First-principles data

Crystal, Space group, Theory, Cell volume per atom [Å³ per atom], experiment
SrPtIn2, "Cmcm, no. 63", PBE, 25, -
ordered Hf0.25Zr0.75O2, "C2/m, no. 12", PBEsol, 13, -
Ge2Bi2SeTe4, "Cm, no. 8", PBEsol, 31, -
titanium (Ti), "Fm-3m, no. 225", r2SCAN, 17, Ti (P63/mmc): volume = 17.66 Å³/atom (diffraction)
ordered W0.5Mo0.5, "Cmmm, no. 65", PBE, 16, -
PbSi5Ge6, "Cm, no. 8", PET-MAD-S 1.6 (machine-learned potential), 23, -
InGaO3, "P63/mmc, no. 194", MACE-MPA-0 (machine-learned potential), 12, volume = 11.42 Å³/atom (diffraction)
ordered In0.5Ga0.5N, "P4/mmm, no. 123", MACE-MPA-0 (machine-learned potential), 12, -
GaAlAsP, "Cm, no. 8", PET-OMAD-S (machine-learned potential), 22, -
ordered In0.5Ga0.5Sb, "Cm, no. 8", MACE-MPA-0 (machine-learned potential), 33, -
delta′-Ti2N, I41/amd, SevenNet-l3i5 (machine-learned potential), 13, volume = 12.58 Å³/atom (diffraction)
In4Se3S, Pm, r²SCAN+D3(BJ), 29, -
Mg4SiGe, P4/mmm, PET-MAD-S 1.6 (machine-learned potential), 21, -
InAlO3, Cm, r2SCAN, 11, -
VNbS4, "Cmmm, no. 65", PET-OMAD-S (machine-learned potential), 18, -
HfNbGe4, F222, WC, 17, -
In2GaSeS3, "P3m1, no. 156", r²SCAN+D3(BJ), 25, -
AlIn2Ga3As6, "P31m, no. 157", PBE+D3, 26, -
tetragonal calcium titanate perovskite, -, PBEsol, 11, "volume = 11.76 Å³/atom (298 K, diffraction)"
Nb5W3C8, "I4/mmm, no. 139", PBEsol, 11, -
In2AlP3, "Imm2, no. 44", PET-OMAD-S (machine-learned potential), 24, -
HfTa2C3, "P-3m1, no. 164", PBE, 12, -
ordered YAl0.5In2.5, "I4/mmm, no. 139", PET-MAD-S 1.6 (machine-learned potential), 24, -
YSc2AlN4, "I4/mmm, no. 139", PBEsol, 11, -